DFT results

Calculations on orthorhombic CsCNS [No. 62] with r2SCAN+D3(BJ)-ATM yield a mean atomic volume of 26 Å3/atom. As measured, it has a volume of 26.31 Å³/atom (diffraction).